Calculated properties

Formula; Space group; Case; Theory; Remark; Volume [Å³ per atom]; measured
NdFe12C6; R-3m; -; DFT-PBE; -; 9.5; -
BaSrNb2O6; P4/mmm; -; DFT-r2SCAN; -; 13.5; -
PbCuOS; Pmmm; -; SevenNet-0 (machine-learned potential); -; 17.7; -
GeSSe; C2/m; -; PBE+D3; -; 21.7; -
germanium (Ge); I4/mmm; -; DFT-PBE; -; 26.0; Ge (Fd-3m): volume 22.63 Å³/atom (diffraction)
Ga3Al3P5As; Pmm2; -; GFN1-xTB (tight binding); -; 22.0; -
NiAs-type molybdenum mononitride; P6_3/mmc; +2.25% biaxial strain in the (0001) plane; SevenNet-0 (machine-learned potential); -; 10.5; unstrained MoN (P63mc): volume 10.01 Å³/atom (diffraction)
TaTiSe4; P-6m2; -; PBE+D3(BJ); -; 21.3; -
MoTaN2; P-6m2; -; DFT-PBE; -; 10.5; -
MgZnO2; P-4m2; -1.2% biaxial strain in the (100) plane; DFT-PBE; -; 12.1; -
InGaAl2P4; P-42m; -1.2% uniaxial strain along [001]; DFT-PBE; -; 22.0; -
CaCdBr4; P2/m; -; PET-OMAD-S+D3(BJ) (machine-learned potential); -; 28.1; -
Zr2TiSnS8; P2/m; -; DFT (LDA); -; 20.2; -
FePtNi2; Pmma; +1.5% biaxial strain in the (100) plane; DFT-PBEsol; -; 12.2; -
CuPt-ordered Ga2PAs; -; -; PET-OMAD-S (machine-learned potential); -; 21.4; -
V3InN4; Pm-3m; -; DFT-r2SCAN; "not the ground state; doubtful"; 10.1; -